With r2SCAN meta-GGA, we obtain for RbNaAu [P4/nmm] a formation energy per atom of -0.22 eV atom⁻¹.
Calculations on Y3GaSi [Pmc21] with r2SCAN meta-GGA yield a theoretical density of 4.91 g cm⁻³, an E_hull (compound itself excluded from the hull) of 22 meV per atom, an atomisation energy per atom of 4.69 eV atom⁻¹ and a density of states at the Fermi energy of 0.27 per eV per atom.
Calculations on orthorhombic Lu3PO4F6 [C222] with HSE06 hybrid DFT yield a calculated band gap of 7.48 eV.
With r2SCAN+U+rVV10, we obtain for triclinic NiO3H3 [P1] a calculated band gap of 0.99 eV.
Calculations on monoclinic BPO4 [P2/c] with r2SCAN meta-GGA yield a V/N of 9.7 Å3/atom. Measurements on BPO4 (P3121) find a volume of 9.48 Å³/atom (diffraction).
Calculations on rhombohedral NiCO3 [R-3c] with r2SCAN+U yield a bulk modulus B of 145 GPa. In experiments on it, the bulk modulus is 131 GPa (calcite structure, powder, 300 K, high-pressure energy-dispersive XRD).
With DFT (PBE), we obtain for monoclinic ordered AgTe0.5S0.5 [P21/c] a V/N of 25.1 Å3/atom.
With r2SCAN with spin-orbit coupling, we obtain for hexagonal AgKTe [P63/mmc] a VB-edge spin splitting Δ_v from r2SCAN of 0.000 meV, a r2SCAN-calculated Rashba SOC parameter α of the VB edge of 0.00 eV Å, a CB-edge spin splitting Δ_c from r2SCAN of 0.000 meV, an α_R (CBM, r2SCAN) of 0.00 eV Å and a valley splitting energy at the top of the valence band with the r2SCAN meta-GGA of 0.000 meV.
Calculations on triclinic Fe3Li3Te2O12 [P1] with r2SCAN meta-GGA yield a theoretical density of 5.05 g cm⁻³, an E_hull (compound itself excluded from the hull) of 40 meV per atom and an atomisation energy per atom of 4.45 eV atom⁻¹.
Calculations on orthorhombic VO2 [Pca21] with HSE06 hybrid DFT yield a calculated band gap of 2.17 eV. In experiments on VO2 (phase not stated), the band gap is 0.61 eV (semiconducting phase, from analysis of transport data, electrical measurements).
Calculations on rhombohedral TlSbO3 [R-3] with HSE06 hybrid DFT yield a calculated band gap of 3.53 eV.
Calculations on monoclinic CrNa4O2F3 [C2/m] with r2SCAN+rVV10 yield a calculated minimum direct band gap of 2.62 eV.
Calculations on monoclinic CrPS3 [C2/m] with r2SCAN+rVV10 yield a theoretical density of 2.99 g cm⁻³, an E_hull (compound itself excluded from the hull) of 91 meV per atom and an atomisation energy per atom of 3.88 eV atom⁻¹.
With HSE06 hybrid DFT, we obtain for orthorhombic ZrBaO3 [Imma] a calculated minimum direct band gap of 4.70 eV. As measured, ZrBaO3 (cubic perovskite, Pm-3m) has a smallest direct gap of 5.3 eV (Gamma-Gamma).
With HSE06 hybrid DFT, we obtain for monoclinic AlSrLiAs2 [P2/m] a calculated band gap of 1.17 eV.
With r2SCAN meta-GGA, we obtain for orthorhombic CeOF2 [Pnma] a bulk modulus B of 62 GPa.
With r2SCAN meta-GGA, we obtain for rhombohedral FeCuLa2O6 [R-3] a total magnetic moment per atom of 0.30 μB per atom.
Calculations on KAl(SO4)2 [R-3] with HSE06 hybrid DFT yield a total magnetic moment per atom of 0.00 μB per atom.
With r2SCAN+U fit to orders, Monte Carlo, we obtain for cubic Ni3MgO4 [Pm-3m] (transition: Néel) a T_N from exchange constants fitted to spin-configuration energies of 337 K.
Calculations on orthorhombic MnPbF4 [Cmc21] with DFT (PBE) yield a calculated minimum direct band gap of 2.11 eV.
With r2SCAN+rVV10, we obtain for rock-salt HgTe a V/N of 27.6 Å3/atom. Experiment gives HgTe (F-43m) a volume of 33.85 Å³/atom (diffraction).
Calculations on monoclinic K2COS2·2H2O [C2] with HSE06 hybrid DFT yield a calculated band gap of 3.99 eV.
With r2SCAN meta-GGA, we obtain for monoclinic CuAgCsF6 [C2/c] a formation energy per atom of -1.93 eV atom⁻¹.
Calculations on double perovskite InCs2SbCl6 with HSEsol yield a calculated band gap of 0.90 eV.